Simulation summary

Q: What does optB86b-vdW give for TaVN₂ in P6̄m2?
A: The volume is 9.6 Å³/atom.

Task: estimate the MEAM (force field) result for fcc Pt (P = 3 GPa).
Answer: volume 14.9 Å³/atom
As measured, Pt (Fm-3m) at ambient pressure has a volume of 15.09 Å³/atom (diffraction).

Q: What does MACE-MPA-0 (machine-learned potential) give for D022 TaAl₃?
A: The volume is 15.3 Å³/atom.
In experiments on it, the volume is 15.75 Å³/atom (293 K, diffraction).

Task: estimate the PBEsol result for AlWC₂ in P6̄m2.
Answer: volume 11.4 Å³/atom

Task: estimate the PBEsol result for InAl₂P₂As in I4̄m2.
Answer: volume 22.8 Å³/atom

Task: estimate the PET-OMat-S (machine-learned potential) result for half-Heusler TiNiSi (+1.2% uniaxial strain parallel to [001]).
Answer: volume 14.5 Å³/atom
In experiments on unstrained TiNiSi (Pnma), the volume is 13.19 Å³/atom (diffraction).

Task: estimate the PBE result for SrMg₂Bi₂ in P3̄m1.
Answer: volume 33.0 Å³/atom

Q: What does MACE-MPA-0 (machine-learned potential) give for γ-CuBr in F-43m?
A: The volume is 23.7 Å³/atom.
In experiments on it, the volume is 23.03 Å³/atom (diffraction).

Task: estimate the PBEsol result for Heusler ScCu₂Ga.
Answer: volume 14.2 Å³/atom
When ScCu2Ga (Fm-3m) is measured, the volume is 14.59 Å³/atom (diffraction).

Task: estimate the PET-OMAD-S (machine-learned potential) result for AlBNAs in R3m (under biaxial strain of +2.4% in the (101̄0) plane).
Answer: volume 12.8 Å³/atom

Task: estimate the PBE+D3 result for LiI in Fm3̄m.
Answer: volume 26.5 Å³/atom
In experiments on it, the volume is 27.00 Å³/atom (diffraction).

Q: What does PBEsol give for zinc-blende InSb in F-43m?
A: The volume is 34.7 Å³/atom.
As measured, it has a volume of 33.98 Å³/atom (diffraction).

Task: estimate the PET-OMAD-S (machine-learned potential) result for tetragonal PdF₂.
Answer: volume 13.4 Å³/atom
In experiments on PdF2 (P42/mnm), the volume is 13.64 Å³/atom (diffraction).

Task: estimate the PBEsol result for ordered RuGe₀.₂₅Si₀.₇₅ in R3.
Answer: volume 13.2 Å³/atom

Task: estimate the PET-OMAD-S (machine-learned potential) result for cubic Laves phase LaRu₂.
Answer: volume 18.4 Å³/atom
When it is measured, the volume is 19.05 Å³/atom (diffraction).

Q: What does MACE-MPA-0 (machine-learned potential) give for CsAu in Pm-3m (-3.6% uniaxial strain along [001])?
A: The volume is 41.4 Å³/atom.
In experiments on unstrained CsAu (Pm-3m), the volume is 38.60 Å³/atom (293 K, diffraction).

Q: What does optB88-vdW give for TlBiS₂ in R3̄m?
A: The volume is 28.0 Å³/atom.
When it is measured, the volume is 26.59 Å³/atom (295 K, diffraction).

Task: estimate the PBE result for rhombohedral KNbO₃ in R3m.
Answer: volume 13.3 Å³/atom
In the lab, KNbO3 (P4mm) shows a volume of 12.98 Å³/atom (diffraction).

Q: What does PBE give for In in I4/mmm?
A: The volume is 27.5 Å³/atom.
Measurements on it find a volume of 26.02 Å³/atom (diffraction).

Task: estimate the r2SCAN result for CaSi₂ in I4₁/amd.
Answer: volume 20.4 Å³/atom
As measured, CaSi2 (P-3m1) has a volume of 22.25 Å³/atom (diffraction).

Q: What does PET-OMAD-S (machine-learned potential) give for hcp Ag?
A: The volume is 16.6 Å³/atom.
Measurements on it find a volume of 17.81 Å³/atom (diffraction).

Q: What does WC give for GaBP2 in P3m1 (at 6 GPa)?
A: The volume is 14.9 Å³/atom.

Q: What does r2SCAN give for Ru2RhNi in P3m1?
A: The volume is 12.9 Å³/atom.

Q: What does optB88-vdW give for 3C-SiC in F4̄3m (-1.6% uniaxial strain parallel to [110])?
A: The volume is 10.4 Å³/atom.
When unstrained SiC (F-43m) is measured, the volume is 10.35 Å³/atom (diffraction).